Crystal & Symmetry & Method & Volume per atom [Å³ per atom] & experimental value \\
\hline
As$_2$Se$_3$ & C2/m, No. 12 & LDA & 22 & volume = 23.13 Å³/atom (diffraction) \\
B19 TiAu & - & SevenNet-l3i5 (machine-learned potential) & 17 & TiAu (Pm-3m): volume = 17.23 Å³/atom (diffraction) \\
OsRuB$_4$ & Pmm2, No. 25 & PBEsol & 9 & - \\
GaSb & - & PBE & 30 & - \\
Mo & - & PBE & 16 & volume = 15.57 Å³/atom (diffraction) \\
B27 TiSi & - & PBE & 15 & - \\
NaCl-type HfC & - & PET-MAD-S 1.6 (machine-learned potential) & 12 & - \\
ordered Ta$_{0.5}$Nb$_{0.5}$Te$_4$ & P422, No. 89 & PBE & 31 & - \\
K2AgInCl6 & Fm-3m & PET-OMAD-S (machine-learned potential) & 27 & - \\
ZrHf$_5$C$_5$N & Cm, No. 8 & PBEsol & 12 & - \\
CoNiSi & Pnma, No. 62 & PET-OMat-S (machine-learned potential) & 11 & - \\
CsNiCl$_3$ & P6$_3$/mmc, No. 194 & PBE & 28 & volume = 25.93 Å³/atom (100 K, diffraction) \\
ZrVSi4 & F222 & PBE & 15 & - \\
SrIn$_2$As$_2$ & P6$_3$/mmc, No. 194 & PBE & 29 & - \\
CdHgZn2P2BrCl & Cm & PET-OMAD-S (machine-learned potential) & 25 & - \\
WGe$_2$ & I4/mmm, No. 139 & PBE & 15 & - \\